First-principles data

We ran r2SCAN meta-GGA on ZnCo4O5 [I-4] and found that its computed least direct gap is 0.54 eV.
We ran r2SCAN meta-GGA on antiperovskite Ca3TlN and found that its density is 4.75 g/cm³, its energy above competing phases is 25 meV/atom, its cohesive energy is 3.40 eV/atom and its states at Fermi level is 0.57 per eV per atom.
When Ba2ScPaO6 [P4/mmm] is calculated with r2SCAN meta-GGA, the computed band gap is 3.26 eV.
When Mg3Ta6O11 [P-3m1] (treated as non-magnetic) is calculated with r2SCAN meta-GGA, the volume is 11.2 Å³ per atom.
We ran r2SCAN meta-GGA on Ce3Np2O10 [R-3m] and found that its computed least direct gap is 0.36 eV.
We ran r2SCAN meta-GGA on Lu2Cr4Al3C3 [C2/m] and found that its largest atomic moment is 1.25 μB, its magnetisation is 0.00 T, its size of the spin polarisation at Fermi level is 0.0 % and its lead of parallel spins over the best other order is -5 meV per magnetic atom.
As measured, Tl2Sn2S5 (C2/c) has a density of 5.73 g/cm³ (X-ray density, X-ray diffraction). When Tl2Sn2S5 [C2/c] is calculated with DFT (PBE), the density is 5.35 g/cm³, the energy above competing phases is 0 meV/atom and the cohesive energy is 3.25 eV/atom.
We ran HSE06 hybrid DFT on RbZrF5 [P4/mmm] and found that its volume is 20.7 Å³ per atom.
We ran r2SCAN meta-GGA on Na4MnOF4 [R3m] and found that its largest atomic moment is 3.88 μB, its magnetisation is 0.00 T and its lead of parallel spins over the best other order is -224 meV per magnetic atom.
Measurements on Be2SiO4 (phenacite, R-3) find a formation enthalpy of -2149.3 kJ/mol (298 K). When beryllium orthosilicate [I-4] is calculated with HSE06 hybrid DFT, the formation energy is -2.79 eV per atom.
When Li2VCoAs2 [P-4m2] is calculated with DFT (PBE), the volume is 15.3 Å³ per atom.
We ran r²SCAN+rVV10 on Cu5Sn2Te7 [C2] and found that its formation energy is -0.16 eV per atom.
We ran r2SCAN meta-GGA on CaMgBeN2 [P4/nmm] and found that its electronic permittivity by r2SCAN is 4.26.
When aluminium antimonate [I41md] is calculated with DFT (PBE), the magnetic moment is 0.00 μB per atom.
Experimentally, CsI (Pm-3m) has a density of 4.51 g/cm³ (298 K, unactivated) and a cohesive energy of 126.5 kcal/mol, or 2.743 eV per atom. When caesium iodide [P63/mmc] is calculated with DFT (PBE), the density is 1.33 g/cm³, the energy above competing phases is 113 meV/atom and the cohesive energy is 2.47 eV/atom.
We ran r²SCAN+U on Ba2La2NiTe2O12 [R-3] and found that its volume is 13.7 Å³ per atom.
We ran r2SCAN meta-GGA on Li2ZnF4 [Fd-3m] and found that its magnetic moment is 0.00 μB per atom.
When TlSbAs2O6 [P-3m1] is calculated with r²SCAN+rVV10, the magnetic moment is 0.00 μB per atom.
When CoSi(OH)6 [P1] is calculated with r²SCAN+rVV10, the largest atomic moment is 2.59 μB and the magnetisation is 0.00 T.
When Co4Cr16O39 [Pmm2] is calculated with r²SCAN+U, the formation energy is -1.84 eV per atom.
We ran TASK on magnesium carbodiimide [R-3m] and found that its computed excess of the least direct gap over the band gap in TASK is 1.13 eV.
We ran r2SCAN meta-GGA on Mn2NiGe2 [Pnma] and found that its largest atomic moment is 3.56 μB, its magnetisation is 0.00 T, its size of the spin polarisation at Fermi level is 0.0 % and its lead of parallel spins over the best other order is -4.1 meV per magnetic atom.
We ran HSE06 hybrid DFT on Ba11Sb4Se5 [C2/m] and found that its computed least direct gap is 0.70 eV.
In experiments on TaTe2 (C2/m), the volume is 26.32 Å³/atom (diffraction). When 2H-tantalum(IV) telluride is calculated with r²SCAN+rVV10, the volume is 27.6 Å³ per atom.